Calculated properties

We ran r2SCAN on CaCu₃Pt₄O₁₂(100) (space group No. 204) and found that its γ_surf is 1.34 J/m^2.
When Al₂Se₃ (space group No. 9) is calculated with r2SCAN, the shear elastic modulus is 22.8 GPa and the elastic modulus (E) is 55.7 GPa.
We ran HSE06 on Ba₃Zr₂S₇ (space group No. 139) and found that its calculated electronic band gap is 1.27 eV. Measurements on Ba3Zr2S7 (P42/mnm) find a band gap of 1.28 eV (single crystal, 295 K, photoluminescence peak).
We ran HSE06 on ludwigite-type Cu₂FeO₂(BO₃) and found that its net spin moment is 0.00 μ_B/atom.
We ran r2SCAN on Fe₄AlGe (space group No. 156) and found that its density is 7.28 g/cc, its energy relative to competing phases is 100 meV per atom, its atomisation energy per atom is 4.40 eV per atom and its total DOS at the Fermi energy is 0.84 per eV per atom.
We ran AFQMC on cohesion (with the RPA's size correction) on InGeO₃ (space group No. 162) and found that its AFQMC cohesive energy is 4.67 eV per atom and its relative correlation contribution to the cohesive energy is 43 %.
When Y₂In (space group No. 194) is calculated with r2SCAN (remark: the magnetic order is undecided), the net spin moment is 0.00 μ_B/atom.
We ran r2SCAN on Mg8Pt2Sn (space group C2/m) and found that its compression modulus is 57 GPa.
When HoCoAl₂ (space group No. 63) is calculated with r2SCAN, the compression modulus is 97 GPa.
We ran r2SCAN on Rh₂InSi(101) (space group No. 59) and found that its WF is 4.59 eV.
When RuIrO₄ (space group No. 65) is calculated with r2SCAN, the net spin moment is 0.00 μ_B/atom.
When MgZr₂O₅ (space group No. 15) is calculated with r2SCAN, the density is 4.99 g/cc, the energy relative to competing phases is 89 meV per atom and the atomisation energy per atom is 6.87 eV per atom.
When MnPt₂Al₄ (space group No. 166) is calculated with r2SCAN, the density is 8.54 g/cc, the energy relative to competing phases is -19 meV per atom, the atomisation energy per atom is 5.02 eV per atom and the total DOS at the Fermi energy is 0.24 per eV per atom.
We ran r2SCAN on ordered Hf₁.₅Zr₀.₅C(101̄7) (space group No. 166) and found that its γ_surf is 2.44 J/m^2.
When Y2V3O9 (space group P21) is calculated with r2SCAN+U, the shear elastic modulus is 87 GPa and the elastic modulus (E) is 222 GPa.
When ordered Ge₀.₃₁₂₅Si₀.₆₈₇₅ (space group No. 1) is calculated with r2SCAN, the net spin moment is 0.00 μ_B/atom.
When Ca₂ZrO₄(101) (space group No. 55) is calculated with r2SCAN, the γ_surf is 1.21 J/m^2.
We ran r2SCAN on CdInPS (space group No. 160) and found that its compression modulus is 64 GPa.
When the (001) surface of TlSeS (space group C2) is calculated with r2SCAN+rVV10 (remark: perhaps lowered by a distortion), the γ_surf is 0.23 J/m^2.
We ran evGW0 on tetragonal NaTaO3 (space group P4/mbm) and found that its calculated electronic band gap is 4.42 eV. In experiments on NaTaO3 (orthorhombic perovskite, Pnma), the band gap is 4.0 eV.
When ThRu₂B₂ (space group No. 70) is calculated with r2SCAN, the density is 10.19 g/cc, the energy relative to competing phases is -51 meV per atom, the atomisation energy per atom is 6.82 eV per atom and the total DOS at the Fermi energy is 0.28 per eV per atom.
When Ti₃Be₂Si₃ (space group No. 63) is calculated with r2SCAN, the mean atomic volume is 12.9 Å^3/atom.
We ran r2SCAN on KLiF2 (space group C2/c) and found that its density is 2.47 g/cc, its energy relative to competing phases is 29 meV per atom and its atomisation energy per atom is 4.07 eV per atom.
When ZrTa₂B₆(101̄2) (space group No. 191) is calculated with r2SCAN, the WF is 4.12 eV.